* SnWTe4 (P3m1): rev-vdW-DF2 N(E) within ~0.2 eV of EF 0.646 states/eV per atom
* AlYN2 (P3m1): DFT-PBEsol (remark: doubtful) orientationally averaged effective hole mass (harmonic average) 1.969 m_e
* GaIn3P4 (P3m1): SevenNet-0 (machine-learned potential) atomic volume 25.0 Å^3/atom
* Sn5Si3 (P1), -2.4% biaxial strain in the (001) plane, other dimensions held: DFT (LDA) N(E) within ~0.2 eV of EF 0.140 states/eV per atom, E_strained − E_unstrained 11.80 meV atom⁻¹, average in-plane normal stress (+ tensile, − compressive) -2.766 GPa
* vacancy-ordered double perovskite TiCs2Cl6: DFT-PBE atomic volume 33.4 Å^3/atom [experimental value: volume 29.64 Å³/atom (diffraction)]
* Ga2Al2Ni7 (P-6m2): PET-OMat-S (machine-learned potential) atomic volume 12.4 Å^3/atom
* paraelectric TaLiO3: SevenNet-l3i5 (machine-learned potential) atomic volume 11.0 Å^3/atom [experimental value: TaLiO3 (R3c): volume 10.57 Å³/atom (293 K, diffraction)]
* Ba2RuPbO6 (P4/mmm), +2.4% uniaxial strain along [100]: DFT-PBE computed bandgap 0.00 eV
* Sn3CuO4 (P4mm): DFT (LDA) N(E) within ~0.2 eV of EF 0.224 states/eV per atom
* rock-salt ScN (Fm-3m): DFT-PBE polycrystalline Poisson's ratio ν (Hill average) 0.191, vL (polycrystal) 9.796 km s⁻¹, polycrystalline shear wave velocity 6.056 km s⁻¹, elastic-constant Debye temperature TD 880.3 K [experimental value: Debye temperature 721 K]
* SnGe5 (Imm2), +1.6% (100) biaxial strain: GFN1-xTB (tight binding) E_strained − E_unstrained 4.992 meV atom⁻¹, average in-plane normal stress (+ tensile, − compressive) 1.917 GPa
* NbS2 (P-3m1): PET-MAD-S 1.6 (machine-learned potential) (remark: doubtful: it includes the strain energy of another functional's geometry) formation enthalpy -1.18 eV per atom [experimental value: NbS2 (phase not stated): formation enthalpy -356 kJ/mol (298.15 K)]
* TlSe (Pm-3m): PET-OMat-S (machine-learned potential) structural energy difference relative to the I4/mcm form 201.5 meV atom⁻¹
* In3SbBi2 (Pmm2), +1% (001) biaxial strain: DFT-PBEsol (remark: doubtful) N(E) within ~0.4 eV of EF 0.311 states/eV per atom
* Ga6P4SbAs (Cm): GFN1-xTB (tight binding) elastic-constant Debye temperature TD 323.2 K
* AlPtBa (P-6m2): DFT-PBE formation enthalpy -0.78 eV per atom
* stibiocolumbite (SbNbO4), -0.5% (001) biaxial strain: DFT-r2SCAN longest Sb bond length in the first coordination shell 2.500 Å
* BaZrSi3O9 (P-6c2), -1.5% biaxial strain in the (0001) plane: DFT-PBE out-of-plane strain ε⊥ for the (0001) orientation 1.258 %
* CuCoZr2 (Pm), [001] axis strained uniaxially by +1.5%: DFT-PBEsol computed bandgap 0.00 eV
* Pb3AsPO8 (R3m): vdW-DF-C09 (remark: doubtful) orientationally averaged effective hole mass (harmonic average) 1.681 m_e
* PbZnSeTe (R3m): DFT-PBEsol frequency of the lowest Γ-point optical mode (negative values denote imaginary frequencies) 34.65 cm^-1
* Pt2SrBaO6 (P-6m2), at 5 GPa: DFT-r2SCAN atomic volume 14.0 Å^3/atom
* Ni3FeB4 (Pm), applied [010]–[001] shear of +1.8%: MACE-MPA-0 (machine-learned potential) E_strained − E_unstrained 1.154 meV atom⁻¹, shear component of the stress tensor 2.597 GPa
* SnRb2Br3I3 (Fmm2): DFT-PBE crystal density 3.990 g cm⁻³, avg. NN distance rNN 3.038 Å, unit-cell edge length a 11.28 Å, unit-cell parameter c 11.57 Å, average Rb-site bond length (12 nearest neighbors) 4.063 Å
* CrLaTeO6 (P-31m): SCAN N(E) within ~0.4 eV of EF 0.281 states/eV per atom, spin polarisation of the electronic states near the Fermi level 58.64 %, largest atomic spin magnetic moment 2.362 Bohr magnetons
* SiCO4 (Cmmm), at 15 GPa: DFT (LDA) (remark: doubtful) unit-cell parameter c 2.460 Å, avg. NN distance rNN 1.634 Å, d_min(O–first shell) 1.601 Å, longest O bond length in the first coordination shell 1.670 Å
* CuMgO2 (P-6m2): DFT (LDA) N(E) within ~0.2 eV of EF 0.380 states/eV per atom, Fermi-surface average of vF 3.306 10⁵ m/s, spin polarisation of the electronic states near the Fermi level 6.81 %
* Ga4In2PAs5 (Pm): DFT-PBE unit-cell edge length a 7.183 Å, b 4.141 Å, unit-cell parameter c 10.13 Å, crystal density 5.035 g cm⁻³, avg. NN distance rNN 2.482 Å, conventional unit cell angle β 90.09 deg
* BaAu2Se2 (I4/mmm): PBE+D3 atomic volume 24.0 Å^3/atom
* SnGaLu (Imma): DFT-PBE N(E) within ~0.2 eV of EF 0.516 states/eV per atom
* Zn3Mg2O5 (R-3m): DFT-PBE atomic volume 10.0 Å^3/atom
* Ti2ZrHfO8 (I-4), +1.5% (001) biaxial strain: MACE-MPA-0 (machine-learned potential) E_strained − E_unstrained 6.442 meV atom⁻¹, average in-plane normal stress (+ tensile, − compressive) 6.084 GPa